| Crystal | Symmetry | System | Theory | Remark | Result | lab value |
|---|---|---|---|---|---|---|
| N3 Nb1 Ti1 W1 | P-6, hexagonal | V_Nb^{0}, 36-atom cell | r2SCAN | - | density of states within about 0.4 eV of the Fermi level 0.183 states/eV per atom | - |
| Al2 C1 O1 | I-42d, tetragonal | - | LDA | - | hole mass (harmonic mean over directions) 1.282 m_e | - |
| Al5 Cu7 Zr1 | Cm, monoclinic | V_Cu^{0} (site 2 of 3), 26-atom cell | PBEsol | - | density of states within about 0.4 eV of the Fermi level 0.346 states/eV per atom | - |
| CdZn2Se2Te | Cm | Cl substituting for Se (next to 4 Zn), 1 in 12 | PET-MAD-S 1.6 (machine-learned potential) | - | substitution energy 0.27 eV | - |
| Al1 As5 In4 (100) surface | I-4, tetragonal | 19.0 Å film | BEEF-vdW | - | ionization potential 4.84 eV | - |
| BaIr2As2 | I4/mmm | - | PBEsol | - | elastic constant C33 109.7 GPa; elastic constant C44 29.70 GPa; Poisson's ratio (Hill average) 0.293; longitudinal speed of sound in a polycrystal 3.846 km/s; transverse speed of sound in a polycrystal 2.082 km/s; elastic Debye temperature 251.4 K | Debye temperature 202 K (polycrystal, calorimetric, T³ term of the heat capacity) |
| Al2 As7 In5 | I-4m2, tetragonal | Ti_In (site 3 of 3), 1 in 10 | r2SCAN+D3(BJ) | doubtful: it includes the strain energy of another functional's geometry | substitution energy 0.29 eV | - |
| RbMg4Sb3 | R-3m | neutral Sb vacancy (8-fold site), 32-atom cell | HSE06 | - | calculated gap between filled and empty levels 0.000 eV | - |
| Ga7Al3 | C2/m | (100) surface, 22.2 Å film | PBEsol | - | work function 4.16 eV | - |
| O1 Sn1 | - | N_O in a sheet, 12.5% N | r2SCAN | - | density of states within about 0.4 eV of the Fermi level 0.233 states/eV per atom | - |
| Cd3 Mg2 S3 Te2 | R3m, rhombohedral | - | WC | doubtful: it includes the strain energy of another functional's geometry | energy of formation -0.74 eV per atom | - |
| CSiGe2 | Pmn21 | - | r2SCAN+rVV10 | doubtful: it includes the strain energy of another functional's geometry | energy of mixing from CSi3 and CGe3 in the Pmmn structure 3.254 meV/atom | - |
| In1 Sb5 Te9 | Cm, monoclinic | 2D sheet, 2 layers | r2SCAN+D4 | doubtful | ionization potential 5.01 eV | - |
| C1 N4 Si1 Sr2 | C2/m, monoclinic | B_Si, 1 in 4 | PBEsol | - | net spin moment of the cell 0.997 μB; largest spin moment on one atom 0.270 μB | - |
| Ca1 Cl2 I2 Rb2 (100) surface | I4/mmm, tetragonal | 8.0 Å film | r2SCAN | - | electron affinity 1.27 eV | - |
| Co4 Ni1 Pt1 (11-20) surface | P6/mmm, hexagonal | 4.0 Å film | PBEsol | - | surface energy 2.27 J/m² | - |
| Ba1 Pd2 Sr1 Te2 | Pc, monoclinic | - | MACE-MPA-0 (machine-learned potential) | - | energy of formation -1.18 eV per atom | - |
| In1 S3 Sc1 | Cc, monoclinic | Cl_S (next to 2 In and 1 Sc), 1 in 18 | LDA | - | calculated widest gap near the Fermi level 1.327 eV; calculated gap between filled and empty levels 0.000 eV | - |
| Ga2 O3 (010) surface | Pbcn, orthorhombic | 10.0 Å film | PBEsol | - | electron affinity 5.74 eV | Ga2 O3 (C2/m): electron affinity 4 eV |
| Pt1 S1 | P4_2/m, tetragonal | Ru_Pt (site 3 of 3), 12.5% Ru | SCAN+rVV10 | - | calculated gap between filled and empty levels 0.000 eV | - |
| Co1 Sn1 Y1 (100) surface | Pnma, orthorhombic | 10.8 Å film | LDA | - | work function 4.51 eV | - |
| Ti4Nb4Mo4CoCu3 | P-43m | - | MACE-MPA-0 (machine-learned potential) | - | volume 15.4 Å³ per atom | - |
| rocksalt PbTe | - | Ta_Pb, 1 in 16 | AM05 | doubtful: the moment doesn't fit the electron count, so bands are partly filled on this k-mesh | net spin moment of the cell 2 μB; largest spin moment on one atom 1.554 μB | - |
| Gd1 Ni2 O4 | I4_1/a, tetragonal | Ni_Gd^{0}, 28-atom cell, from the pure elements | PBEsol | - | defect formation energy 8.65 eV | - |